* PbCd₂S₃ in Cc, Cc order: GGA-PBE average volume per atom 29.3 Å³/atom
* Ca6ZrO8 in Fm-3m: SevenNet-0 (machine-learned potential) bulk modulus K 98 GPa
* MnFe₂Al in I4/mmm: GGA-PBEsol average volume per atom 11.1 Å³/atom
* PdSi in Pmmn: r²SCAN transverse elastic wave velocity in the polycrystal 2.749 km s⁻¹, Debye temperature from elastic constants 379.2 K
* Ca3MgF8 in Cmmm, -2% biaxial strain in the (010) plane: GGA-PBE longest Mg bond length in the first coordination shell 2.265 angstrom, strain perpendicular to the (010) plane 0.992 %
* Hf₃ZrSe₆Te₂ in Pm: PBE+D3(BJ) E_f -1.20 eV atom⁻¹
* In2PSb in P-4m2, +2.4% shear strain between [100] and [001]: DFT-LDA frequency of the lowest Γ-point optical mode (negative values denote imaginary frequencies) 48.09 cm-1
* Ta₅NbC₃ in Cm: GGA-PBEsol near-Fermi-level density of states (DOS, window half-width ≈ 0.2 eV) 0.242 states/eV per atom
* RuCoSn₈ in I4̄c2: vdW-DF-cx E_f -0.06 eV atom⁻¹
* high quartz (SiO₂), -2% biaxial strain in the (0001) plane: GGA-PBEsol average volume per atom 13.6 Å³/atom [observed: unstrained SiO2 (P6222): volume = 13.23 Å³/atom (diffraction)]
* HfW2TiSi8 in Amm2, on the lattice of HfZr2TiSi8: r²SCAN near-Fermi-level density of states (DOS, window half-width ≈ 0.4 eV) 0.460 states/eV per atom
* Li₄MnTeO₆ in C2: PBE+U E_f -2.11 eV atom⁻¹